Crystal  Space group  Case  experimental value  Method  Remark  Cell volume per atom [Å3/atom]
MoPt2Si3  Pmc2_1  -1% [001] uniaxial strain  unstrained MoPt2Si3 (Pmc21): volume 14.57 Å³/atom (293 K, diffraction)  PET-OMAD-S (machine-learned potential)  -  14.5
S4VZr  Pc  spin-restricted  -  DFT (PBEsol)  -  17.2
CoCuNi2  P2/m  -0.8% [010] uniaxial strain  -  EAM (force field)  -  11.1
SnGeTi2O8  P3  at 3 GPa  -  rigid-ion Morse (force field)  doubtful: it relaxed to a cell whose proportions differ from the given one's by over 8%  21.7
AlBiO6Sc2  P-6m2  -  -  DFT (r2SCAN)  -  12.9
cubic perovskite CaO3Ru  -  -  CaO3Ru (Pnma): volume 11.29 Å³/atom (diffraction)  SevenNet-0 (machine-learned potential)  -  12.2
FeB-type NiY  Pnma  -  volume 20.34 Å³/atom (diffraction)  PET-OMat-S (machine-learned potential)  -  20.2
CuS2  Pnnm  -  CuS2 (P21): volume 15.46 Å³/atom (293 K, diffraction)  PBE+D3(BJ)  -  15.9
BaTiO3  Amm2  -1% biaxial strain in the (001) plane  unstrained BaTiO3 (Amm2): volume 12.85 Å³/atom (diffraction)  rigid-ion Morse (force field)  doubtful  12.6
CoNbRu5Ta  Immm  -3% [100] uniaxial strain  -  DFT (PBE)  -  14.2
InN4Sc2Y  I-4m2  ε_biax = +0.75% in the (001) plane  -  SevenNet-l3i5 (machine-learned potential)  -  12.9
KBe2BO3F2  R32  started as R32  volume 11.78 Å³/atom (diffraction)  SevenNet-0 (machine-learned potential)  -  12.3
Ag5AlLa2  R-3m  -  -  PET-OMat-S (machine-learned potential)  -  22.8
HfTaCSi  R3m  at 10 GPa  -  DFT (r2SCAN)  -  14.0
FeMnPdPt  P4mm  -  -  DFT (PBEsol)  not the ground state  13.9
Tl2Al2SSe3  P3m1  -  -  PBE+D3(BJ)  -  26.2
CsI2Li  P-3m1  -  -  DFT (PBEsol)  -  39.2
As2Ga2In3Sb3  R3m  -  -  PET-OMAD-S (machine-learned potential)  -  29.8
Te4Se5  P1  -0.75% biaxial strain in the (100) plane  -  DFT (PBEsol)  -  27.4
Co5Cu3  P-6m2  ε_biax = +2.4% in the (0001) plane  -  SevenNet-l3i5 (machine-learned potential)  -  11.6
6H-SiC  P63mc  -2% biaxial strain in the (0001) plane  unstrained SiC (6-layer polytype, P63mc): volume 10.36 Å³/atom (diffraction)  DFT (PBEsol)  -  10.0
BaS6SrZr2  P-6m2  -  -  PET-OMat-S (machine-learned potential)  -  25.3
PtPdGe2  Pmn21  +1% uniaxial strain along [100]  -  SevenNet-0 (machine-learned potential)  -  16.7
GePb2Sn  Pmm2  -  -  DFT (PBE)  -  36.5